TlBCl$_{4}$ in No. 2, compare: structure | DFT-PBEsol | GGA-PBEsol atomic volume: 28.85 A^3/atom | E$_{f}$ (PBEsol): -0.966 eV/atom
beryllium aluminium oxide in No. 227, compare: structure | DFT-PBEsol | GGA-PBEsol atomic volume: 8.17 A^3/atom | E$_{f}$ (PBEsol): -2.980 eV/atom; vs measured: BeAl2O4 (Pnma): volume = 8.16 Å³/atom (diffraction); BeAl2O4 (orthorhombic, Pnma): formation enthalpy = -3.404 eV/atom